{"formula": "BaSi", "sg": "Cmcm", "experiment": "formation enthalpy = -100 kJ/mol (give or take 0.03, by Knudsen effusion)", "xc": "PBE", "formation energy [eV/atom]": -0.43}
{"formula": "ordered In0.6Al0.4Sb", "sg": "Imm2, orthorhombic", "xc": "r2SCAN", "remark": "doubtful: it includes the strain energy of another functional's geometry", "formation energy [eV/atom]": -0.24}
{"formula": "Hf1 O8 Sn1 Zn4", "sg": "F-43m, cubic", "xc": "MACE-MPA-0 (machine-learned potential)", "formation energy [eV/atom]": -1.93}
{"formula": "As1 K1 Na2 O4", "sg": "I-42m, tetragonal", "xc": "SevenNet-l3i5 (machine-learned potential)", "formation energy [eV/atom]": -1.73}
{"formula": "Pd1 Ru1 Si1", "sg": "P-62m, hexagonal", "xc": "PBEsol", "formation energy [eV/atom]": -0.42}
{"formula": "ordered K0.75Na0.25Ta0.5Nb0.5O3", "sg": "P-4m2, tetragonal", "xc": "PBE", "formation energy [eV/atom]": -2.61}
{"formula": "ordered Ba2Hf0.5Zr0.5Si2O8", "sg": "P4, tetragonal", "xc": "SevenNet-0 (machine-learned potential)", "formation energy [eV/atom]": -3.11}
{"formula": "ordered Sc0.25In0.25Al0.5N", "sg": "Imma, orthorhombic", "xc": "PBE", "remark": "doubtful: it includes the strain energy of another functional's geometry", "formation energy [eV/atom]": -1.06}
{"formula": "Al2 La1 O6 Sc1", "sg": "Imm2, orthorhombic", "xc": "r2SCAN", "formation energy [eV/atom]": -3.57}
{"formula": "orthorhombic SiS2", "sg": "Ibam", "experiment": "formation enthalpy = -250.6 kJ/mol (298 K)", "xc": "PET-MAD-S 1.6+D3(BJ) (machine-learned potential)", "formation energy [eV/atom]": -0.83}
{"formula": "C2 Hf2 N3 Ti3", "sg": "Cm, monoclinic", "xc": "PBEsol", "formation energy [eV/atom]": -1.58}
{"formula": "silver perrhenate scheelite", "experiment": "formation enthalpy = -176 kcal/mol (298 K)", "xc": "PBEsol", "remark": "doubtful: it includes the strain energy of another functional's geometry", "formation energy [eV/atom]": -1.24}
{"formula": "CaCdI4", "sg": "P2/m", "xc": "PBE+D3", "remark": "doubtful: it includes the strain energy of another functional's geometry", "formation energy [eV/atom]": -1.50}
{"formula": "Bi1 Sb1 Se2 Te1", "sg": "R3m, rhombohedral", "xc": "TPSS", "remark": "doubtful: it includes the strain energy of another functional's geometry", "formation energy [eV/atom]": -0.25}
{"formula": "Al3Cu", "sg": "Pm-3m", "xc": "PET-OMat-S (machine-learned potential)", "formation energy [eV/atom]": -0.03}
{"formula": "chalcopyrite CuInSe2", "sg": "I-42d", "experiment": "formation enthalpy = -200 kJ/mol, or -0.52 eV/atom", "xc": "PBEsol", "formation energy [eV/atom]": -0.41}
{"formula": "ordered Hf2TiSi0.5Ge0.5O8", "sg": "Pmmm, orthorhombic", "xc": "r2SCAN", "remark": "doubtful: it includes the strain energy of another functional's geometry", "formation energy [eV/atom]": -3.28}
{"formula": "Ga3AlAs4", "sg": "Pm", "xc": "PET-OMAD-S (machine-learned potential)", "formation energy [eV/atom]": -0.33}
{"formula": "PdPtSbSn", "sg": "P3m1", "xc": "PET-OMAD-S (machine-learned potential)", "formation energy [eV/atom]": -0.51}
{"formula": "Bi1 In1 Mn1 Te4", "sg": "R3m, rhombohedral", "xc": "LDA", "remark": "doubtful: it includes the strain energy of another functional's geometry", "formation energy [eV/atom]": -0.15}
{"formula": "Al3 As2 P1", "sg": "P3m1, trigonal", "xc": "r2SCAN", "formation energy [eV/atom]": -0.66}
{"formula": "As1 Na3 Se3", "sg": "P213, cubic", "xc": "LDA", "remark": "doubtful: it includes the strain energy of another functional's geometry", "formation energy [eV/atom]": -0.77}
{"formula": "corundum-type Ti2O3", "sg": "R-3c", "experiment": "formation enthalpy = -1520.9 kJ/mol (β, 298 K)", "xc": "PBE+rVV10L", "remark": "doubtful: it includes the strain energy of another functional's geometry", "formation energy [eV/atom]": -2.99}
{"formula": "wurtzite mercuric sulfide", "experiment": "HgS (α, P3121): formation enthalpy = -58 kJ/mol, or -0.301 eV/atom", "xc": "r2SCAN+D4", "remark": "doubtful: it includes the strain energy of another functional's geometry", "formation energy [eV/atom]": -0.23}
{"formula": "Fe1 Ni4", "sg": "C2/m, monoclinic", "xc": "PBE", "formation energy [eV/atom]": -0.03}
{"formula": "SnGeSb4S8", "sg": "Cm", "xc": "rev-vdW-DF2", "formation energy [eV/atom]": -0.36}
{"formula": "Ge2 Hf1 N4 O2 Si1", "sg": "P1, triclinic", "xc": "PBE", "formation energy [eV/atom]": -1.09}
{"formula": "TiSi", "sg": "Cmmm", "experiment": "TiSi (Pnma): formation enthalpy = -164.6 kJ/mol (298 K)", "xc": "LDA", "formation energy [eV/atom]": -0.63}
{"formula": "mercury(I) sulfate (Hg2SO4)", "sg": "P2/c, monoclinic", "experiment": "formation enthalpy = -743.09 kJ/mol (298 K)", "xc": "r2SCAN", "remark": "doubtful: it includes the strain energy of another functional's geometry", "formation energy [eV/atom]": -1.04}
{"formula": "WMoSi4", "sg": "Cmmm", "xc": "PBEsol", "formation energy [eV/atom]": -0.53}
{"formula": "C5 Hf3 W3", "sg": "Cm, monoclinic", "xc": "r2SCAN", "formation energy [eV/atom]": -0.56}
{"formula": "Cr3 N4 Ta3 W2", "sg": "P4mm, tetragonal", "xc": "PBE", "formation energy [eV/atom]": -0.60}